Simulation summary

At the DFT-PBEsol level, B2 CoGa (+2.25% shear strain between [001] and [110]) shows a D(E) averaged from about 0.2 eV below to about 0.2 eV above EF of 0.705 states/eV per atom, a Fermi-surface average of vF of 2.658 10⁵ m/s, a strain energy of 2.288 meV per atom and a shearing stress (τ) of 2.842 GPa.

According to RPA@r²SCAN, ordered Hf0.5Zr0.5Ag (space group P4mm) has an enthalpy of formation of -0.11 eV per atom.

At the OFR2 level, CuZn2 (space group P4/nmm) (on the lattice of Ag2Cu) shows a D(E) averaged from about 0.2 eV below to about 0.2 eV above EF of 0.305 states/eV per atom.

At the DFT-PBEsol level, Ra2SrCaBr8 (space group C2/m) (+1% uniaxial strain along [010]) shows a V/N of 35.0 Å³/atom.

According to DFT-PBEsol, CuZnAlSe3 (space group Cm) has a wavenumber of the lowest-lying optical phonon at the Brillouin zone centre (negative if imaginary) of 56.97 cm-1.

According to mBEEF, AlAsInP (space group P2221) has a V/N of 24.2 Å³/atom.

According to DFT (LDA), In2SbTe (space group P4/mmm) (on the lattice of Sc2SbTe) has a D(E) averaged from about 0.2 eV below to about 0.2 eV above EF of 0.263 states/eV per atom and a Fermi-surface average of vF of 11.76 10⁵ m/s.

At the DFT (r2SCAN) level, KMnSe2 (space group I-4m2) (remark: without LO-TO splitting) shows a highest Γ-point phonon frequency of 256 cm-1.

At the DFT (r2SCAN) level, Pb2S2Se2Ti (space group Fmm2) (remark: without LO-TO splitting) shows a highest Γ-point phonon frequency of 430 cm-1.

According to DFT-PBEsol, Ti4SnN2O (space group P-6m2) has an elastic constant C33 of 338.8 GPa, an elastic constant C44 of 101.6 GPa, a Voigt-Reuss-Hill Poisson ratio ν_VRH of 0.270, a longitudinal sound velocity vl (polycrystalline) of 7.290 km s⁻¹, a polycrystalline transverse sound velocity of 4.095 km s⁻¹ and a θD from elastic constants of 596.4 K.

According to DFT-PBEsol, GeNZr2 (space group P63/mmc) has a wavenumber of the lowest-lying optical phonon at the Brillouin zone centre (negative if imaginary) of 82.75 cm-1.

According to DFT (r2SCAN), BeCd2SeTe2 (space group Imm2) has a low-frequency dielectric constant of 11.1.

According to hybrid DFT (HSE06), ZrNbW2N2 (space group Amm2) has an enthalpy of formation of -0.56 eV per atom.

At the DFT (r2SCAN) level, HfInNbTi (space group P4mm) shows a V/N of 19.6 Å³/atom.

In experiments on Pb0.8Sn0.2Te (alloy, Fm-3m), the band gap is 0.21 eV (300 K, p-type, near-surface region, from extrapolation of capacitance curve, electrolyte capacitance-voltage). At the LDA (VWN) level, Pb4SnTe5 (space group R-3m) shows a theoretical band gap of 0.56 eV.

According to DFT (LDA), β-tin (space group I41/amd) (+0.5% uniaxial strain along [001]) has a D(E) averaged from about 0.2 eV below to about 0.2 eV above EF of 0.489 states/eV per atom, a Fermi-surface average of vF of 12.31 10⁵ m/s, a strain energy of 0.091 meV per atom and a uniaxial normal stress (compression negative) of 0.416 GPa.

At the OFR2 level, AgAl4 (space group R-3m) (+2% uniaxial strain along [11-20]) shows a D(E) averaged from about 0.2 eV below to about 0.2 eV above EF of 0.316 states/eV per atom, a strain energy of 2.444 meV per atom and a uniaxial normal stress (compression negative) of 2.448 GPa.

According to DFT (r2SCAN), ordered Sc0.8Ga0.2N (space group Immm) has a compression modulus of 214 GPa.

According to MEAM (force field), Al9Ni2Ti (space group P-1) has a G_VRH of 43.19 GPa, a polycrystalline Young's modulus (Hill) of 114.9 GPa, a highest Γ-point phonon frequency of the simulation cell of 411.0 cm-1, a Voigt-Reuss-Hill Poisson ratio ν_VRH of 0.330, a longitudinal sound velocity vl (polycrystalline) of 6.707 km s⁻¹ and a polycrystalline transverse sound velocity of 3.380 km s⁻¹.

Experimentally, AgSbF6 (Ia-3) has a volume of 14.70 Å³/atom (diffraction). According to DFT-PBEsol, AgSbF6 (space group R-3) has a V/N of 17.7 Å³/atom.

At the MACE-MPA-0+D3(BJ) (machine-learned potential) level, Al3GaMg2O8 (space group R-3m) shows a polycrystalline transverse sound velocity of 4.825 km s⁻¹ and a θD from elastic constants of 749.8 K.

According to DFT (r2SCAN), Mn7Pd (space group Fm-3m) (remark: doubtful) has an enthalpy of formation of -0.02 eV per atom.

At the hybrid DFT (HSE06) level, CuFe2IO6 (space group R3) shows a theoretical band gap of 2.30 eV.

According to PET-OMat-S (machine-learned potential), In4IrPtSr2 (space group Amm2) has a compression modulus of 51 GPa.

According to SevenNet-l3i5 (machine-learned potential), V3Re2WP6 (space group P-31m) has a G_VRH of 82.69 GPa, a polycrystalline Young's modulus (Hill) of 219.5 GPa, a highest Γ-point phonon frequency of the simulation cell of 425.5 cm-1, a formation energy referenced to the P-3m1 phases of VWP2 and VReP2 of 2.571 meV per atom, a Voigt-Reuss-Hill Poisson ratio ν_VRH of 0.327 and a longitudinal sound velocity vl (polycrystalline) of 5.910 km s⁻¹.

According to DFT-PBEsol, AlNZr6 (space group R-3) has a D(E) averaged from about 0.2 eV below to about 0.2 eV above EF of 0.950 states/eV per atom, a G_VRH of 40.40 GPa, a polycrystalline Young's modulus (Hill) of 108.4 GPa, an elastic constant C11 of 173.3 GPa, an elastic constant C12 of 83.69 GPa and an elastic constant C13 of 76.74 GPa.

According to DFT (r2SCAN), cubic ruthenium ditelluride has a theoretical direct gap Eg,dir of 0.501 eV.

In the lab, Ca2P2O7 (phase not stated) shows a formation enthalpy of -797 kcal/mol (308 K). According to DFT (LDA), calcium pyrophosphate (space group C2/m) (remark: doubtful: it includes the strain energy of another functional's geometry) has an enthalpy of formation of -3.14 eV per atom.

At the hybrid DFT (HSE06) level, Hg2Li2SeTe (space group C2/m) shows a wavenumber of the lowest-lying optical phonon at the Brillouin zone centre (negative if imaginary) of 16.47 cm-1.

According to PET-OMat-S (machine-learned potential), Ca2NiPd (space group Fm-3m) has a compression modulus of 53 GPa.

At the DFT-PBEsol level, InNaS2 (space group I-42d) shows a CBM effective mass of 0.27 m_0.

At the DFT-PBEsol level, Au3AlRh2S6 (space group C2/m) shows an enthalpy of formation of -0.57 eV per atom.